Calculated properties

## hexagonal FeTe (space group P63/mmc), started as P63/mmc
DFT (PBEsol) results
E_f: -0.02 eV/atom

## Hf2ZrS6 (space group P-3m1), +4.5% shear strain between [11-20] and [1-100]
optB88-vdW results
effective mass of electrons: 0.56 m₀

## Ga3AlN4 (space group P3m1), +1.2% shear strain between [0001] and [1-100]
TPSS results
computed smallest direct gap: 2.129 eV
observed: Ga3AlN4 (alloy, P63mc): band gap = 3.95 eV (film, 106 nm, 300 K, spectroscopic ellipsometry)

## ordered In0.5Ga0.5Se (space group R3m, #160), P = 2 GPa
r²SCAN+D3(BJ) results
lattice constant a: 3.832 Å
lattice parameter c: 23.90 Å
calculated density: 5.613 g cm⁻³
mean distance to the closest neighbouring atom: 2.532 Å
minimum first-shell coordination distance d_min of Se: 2.473 Å
longest Se–X distance (X = first-shell neighbor): 2.596 Å